Calculated properties

[DFT (PBEsol)] Ru3LaSi2 (P6/mmm, No. 191), under biaxial strain of +1% in the (10-10) plane: unit-cell parameter c = 3.609 angstrom, theoretical density = 8.361 g/cc, mean nearest-neighbour distance = 2.556 angstrom, smallest first-neighbour distance of lanthanum = 3.217 angstrom, longest La–neighbour distance in the first coordination sphere = 3.609 angstrom, lattice strain perpendicular to the (10-10) planes = -0.958 %; vs experiment: unstrained Ru3LaSi2 (P6/mmm): a = 5.676, c = 3.558 Å (powder XRD at room temperature)
[DFT (PBEsol)] CdInAlO4 (R3m), +1.6% biaxial strain in the (11-20) plane: unit-cell parameter c = 27.43 angstrom, theoretical density = 6.059 g/cc, mean nearest-neighbour distance = 2.010 angstrom, smallest first-neighbour distance of oxygen = 1.863 angstrom, longest O–neighbour distance in the first coordination sphere = 2.245 angstrom, lattice strain perpendicular to the (11-20) planes = -1.696 %
[DFT (PBE)] SnTi2Ba3O9 (P4/mmm, No. 123), under biaxial strain of +1.6% in the (100) plane: unit-cell parameter c = 12.39 angstrom, theoretical density = 6.168 g/cc, mean nearest-neighbour distance = 2.191 angstrom, smallest first-neighbour distance of barium = 2.849 angstrom, longest Ba–neighbour distance in the first coordination sphere = 2.996 angstrom, lattice strain perpendicular to the (100) planes = -1.051 %
[DFT (PBEsol)] MoTiN2 (P-6, No. 174), under uniaxial strain of -1.5% in the [1-100] direction: unit-cell parameter c = 5.541 angstrom, theoretical density = 7.033 g/cc, mean nearest-neighbour distance = 2.000 angstrom, smallest first-neighbour distance of molybdenum = 1.957 angstrom, longest Mo–neighbour distance in the first coordination sphere = 2.096 angstrom, mean transverse normal strain = 0.396 %